compound & symmetry & system & observed & method & remark & E_f [eV per atom] \\
\hline
BaGa4Se7 & Pc, #7 & - & - & DFT (PBE) & - & -0.9 \\
monoclinic KClO3 & - & at the r2SCAN geometry & formation enthalpy = -397.7 kJ/mol, or -0.8244 eV/atom (298.15 K, National Bureau of Standards evaluation of thermochemical measurements) & RPA & - & -0.7 \\
orthorhombic NdGaO3 & - & - & - & vdW-DF-cx & - & -2.8 \\
aragonite (CaCO3) & - & - & formation enthalpy = -1207.1 kJ/mol (aragonite, 298 K) & revPBE+D3 & - & -2.3 \\
ErAu2 & I4/mmm, #139 & - & - & vdW-DF2 & - & -1.0 \\
B2 TiRu & Pm-3m & - & formation enthalpy = -154 kJ/mol, or -0.798 eV per atom (by calorimetry) & optB86b-vdW & - & -0.8 \\
Cd4As2Br3 & Pa-3, #205 & - & - & HSE06+D3 & - & -0.5 \\
matlockite-type LaOCl & - & - & formation enthalpy = -1028 kJ/mol (powder, 298 K, oxide melt drop solution calorimetry) & optB88-vdW & - & -3.5 \\
Mg48Si34O85(OH)62 & Pm & - & formation enthalpy = -70905 kJ/mol (antigorite, 298 K, natural sample B, slight iron content, drop solution calorimetry) & RPBE & - & -2.1 \\
CaCu5-type LaNi5 & P6/mmm & - & formation enthalpy = -158.9 kJ/mol (CaCu5 type) & revPBE & - & -0.3 \\
PdIn & Pm-3m & - & formation enthalpy = -122.8 kJ/mol (powder, 320 K, liquid-tin solution calorimetry) & PBE0 & - & -0.7 \\
WOCl4 & I4, #79 & - & formation enthalpy = -671.1 kJ/mol (tetragonal, 298 K) & PET-MAD (a learned potential that was trained on r2SCAN), at its own relaxed structure and not DFT's & - & -1.4 \\
monticellite (CaMgSiO4) & - & - & formation enthalpy = -540.6 kcal/mol (monticellite, 298 K) & BLYP & - & -3.1 \\
RbSc(SeO3)2 & P63mc, #186 & - & - & DFT (PBEsol) & - & -1.8 \\
Cu3SbSe4 & I-42m & - & formation enthalpy = -0.2314 eV/atom (powder, 298 K, EMF) & vdW-DF2 & - & -0.2 \\
CeRh3 & Pm-3m, #221 & - & - & revTPSS & - & -0.6 \\
La3CuO2S3 & Pnma & - & - & DFT (PBE) & - & -2.4 \\
BaNd2Ti3O10 & P21/m, #11 & - & - & revPBE & - & -3.1 \\
A15 V3Ge & Pm-3n & - & formation enthalpy = -141.2 kJ/mol (cubic, 298 K) & BEEF-vdW & - & -0.3 \\
LBO (LiB3O5) & Pna21, #33 & - & formation enthalpy = -1113.7 kcal/mol for Li2B6O10, or -2.683 eV/atom (polycrystal, 298 K, solution calorimetry) & PET-OMATPES (a learned potential that was trained on r2SCAN), at its own relaxed structure and not DFT's & - & -2.6 \\
WB4 & P63/mmc & - & - & vdW-DF-cx & - & -0.3 \\
alpha-CoI2 & P-3m1, #164 & - & formation enthalpy = -88.7 kJ/mol (298 K) & revPBE & it relaxed far from the starting structure & 0.0 \\
orthorhombic LaGaO3 & Pnma, #62 & - & - & vdW-DF2 & - & -2.9 \\
Mg2Si & Fm-3m, #225 & - & formation enthalpy = -67 kJ/mol & hybrid DFT (HSE06) & - & -0.2 \\